Calculated properties

According to PBEsol+D3(BJ), tetragonal CaSiN2 [I-42d, No. 122] (remark: without LO-TO splitting) has a highest-frequency Γ mode without LO–TO splitting of 914 1/cm.

According to PET-OMat-S (machine-learned potential), cubic CuFe5Se8 [F-43m, No. 216] (remark: without LO-TO splitting) has a highest-frequency Γ mode without LO–TO splitting of 259 1/cm.

At the PET-MAD-S 1.6 (machine-learned potential) level, tetragonal CuAl2NSe2 [I-4m2, No. 119] (remark: without LO-TO splitting) shows a highest-frequency Γ mode without LO–TO splitting of 542 1/cm.

According to rVV10, monoclinic C6H2F4 [P2_1/c, No. 14] (8 GPa) (remark: without LO-TO splitting) has a highest-frequency Γ mode without LO–TO splitting of 3252 1/cm.

According to r2SCAN meta-GGA, tetragonal TaMnPd6 [P4/mmm, No. 123] (remark: without LO-TO splitting) has a highest-frequency Γ mode without LO–TO splitting of 213 1/cm.

According to MACE-MPA-0 (machine-learned potential), BaTiPb2O6 [P4mm] (remark: without LO-TO splitting) has a highest-frequency Γ mode without LO–TO splitting of 765 1/cm.

At the PET-OMat-S (machine-learned potential) level, monoclinic Cu2CdPbS3Te [Cm, No. 8] (remark: without LO-TO splitting) shows a highest-frequency Γ mode without LO–TO splitting of 263 1/cm.

At the DFT (PBEsol) level, antiperovskite Ba3SnO (+1.5% strain applied along the [001] axis) (remark: without LO-TO splitting) shows a highest-frequency Γ mode without LO–TO splitting of 171 1/cm.

At the PET-OMat-S (machine-learned potential) level, PtNi3SiGe [P-6m2] (remark: without LO-TO splitting) shows a highest-frequency Γ mode without LO–TO splitting of 296 1/cm.

According to DFT (PBEsol), rhombohedral CoIrGeSi3 [R3m, No. 160] (remark: without LO-TO splitting) has a highest-frequency Γ mode without LO–TO splitting of 362 1/cm.

In the lab, unstrained SrAlGeH (P3m1) shows a highest zone-centre phonon of 1220 cm⁻¹ (powder, FT-IR absorption in a KBr pellet). According to SevenNet-0 (machine-learned potential), trigonal SrAlGeH [P3m1, No. 156] ((10-10)-plane biaxial strain: +1%) (remark: without LO-TO splitting) has a highest-frequency Γ mode without LO–TO splitting of 993 1/cm.

According to rVV10, C7H7ClO4 [P-1] (at 2 GPa) (remark: without LO-TO splitting) has a highest-frequency Γ mode without LO–TO splitting of 3417 1/cm.

At the MACE-MPA-0 (machine-learned potential) level, Mn3FeCo2 [P4/mmm] (remark: without LO-TO splitting) shows a highest-frequency Γ mode without LO–TO splitting of 234 1/cm.

At the MACE-MPA-0 (machine-learned potential) level, monoclinic Cs2CdSnTeSe3 [Cm, No. 8] (remark: without LO-TO splitting) shows a highest-frequency Γ mode without LO–TO splitting of 205 1/cm.

At the SevenNet-l3i5 (machine-learned potential) level, rhombohedral LiInO2 [R-3m, No. 166] (remark: without LO-TO splitting) shows a highest-frequency Γ mode without LO–TO splitting of 820 1/cm.

According to DFT (PBEsol), MgMnCoPt [F-43m] (remark: without LO-TO splitting) has a highest-frequency Γ mode without LO–TO splitting of 339 1/cm.